## FeNiCu2 in I-4m2
HSEsol results
total magnetic moment per atom: 1.02 μB/atom

## Au3Ni5 in I-4m2, moments aligned ferromagnetically
HSE results
total magnetic moment per atom: 0.57 μB/atom

## Ag7Ni3 in C2/m
GGA-PBEsol results
total magnetic moment per atom: 0.11 μB/atom

## RhFe7 in Fm-3m, at the lattice parameters of RhNi7
HSE results
total magnetic moment per atom: 2.75 μB/atom

## PbMn2Cl6 in P-31m
PBEsol+SOC results
total magnetic moment per atom: 1.11 μB/atom

## AlCo3 in Pm-3m, parallel spin alignment
vdW-DF2 results
total magnetic moment per atom: 0.95 μB/atom

## YUO4 in P4/mmm, +0.8% isotropic strain within the (001) plane
MGGAC results
total magnetic moment per atom: 0.17 μB/atom

## cubic double perovskite Sr2CrNbO6, moments aligned ferromagnetically
r2SCAN+SOC results
total magnetic moment per atom: 0.30 μB/atom

## PtFe6Ni7 in P4/mmm
r²SCAN results
total magnetic moment per atom: 1.57 μB/atom

## CrPd9Au2 in I4/mmm
TM results
remark: doubtful
total magnetic moment per atom: 0.28 μB/atom

## AgMnInTe3 in Cm, uud spin arrangement
GGA-PBEsol results
total magnetic moment per atom: 0.28 μB/atom

## CsIrF6 in R-3m
r²SCAN results
total magnetic moment per atom: 0.25 μB/atom

## Mn3Cr5Fe3Si5 in R3m, -1.5% isotropic strain within the (0001) plane
r2SCAN+rVV10 results
remark: doubtful
total magnetic moment per atom: 0.24 μB/atom

## TaWCo6 in Pmm2, (001)-plane biaxial strain: +2%, cell clamped out of plane
GGA-PBEsol results
total magnetic moment per atom: 0.34 μB/atom

## EuAuBi in P6_3/mmc
r²SCAN results
total magnetic moment per atom: 2.33 μB/atom

## HfZrVS6 in Cm, moments aligned ferromagnetically
r2SCAN+D3(BJ) results
total magnetic moment per atom: 0.11 μB/atom

## OsTlBr6 in R-3m, -1.5% [11-20] uniaxial strain
r²SCAN results
total magnetic moment per atom: 0.00 μB/atom

## D03 Fe3Si, uniaxially strained by -4.5% along [111], zero transverse strain
GGA-PBEsol results
total magnetic moment per atom: 1.05 μB/atom
observed: unstrained Fe3Si (Fm-3m): net moment 1.2 μB/atom (roughly)

## LaFe2Ga in P6_3/mmc
LAK results
total magnetic moment per atom: 1.16 μB/atom

## Y2Mn3CoPb4 in P-4m2
GGA-PBEsol results
remark: not the ground state; doubtful: two programs disagree under PBEsol
total magnetic moment per atom: 0.87 μB/atom

## A15 V3Ga in Pm-3n, moments aligned ferromagnetically
r²SCAN results
remark: doubtful
total magnetic moment per atom: 0.39 μB/atom

## MnPt2 in C2/m
GGA-PBEsol results
total magnetic moment per atom: 0.00 μB/atom

## UPd2Ge2 in I4/mmm
r²SCAN results
total magnetic moment per atom: 0.00 μB/atom

## MnH12TeO9 in R3, at 3 GPa
GGA-PBEsol results
total magnetic moment per atom: 0.22 μB/atom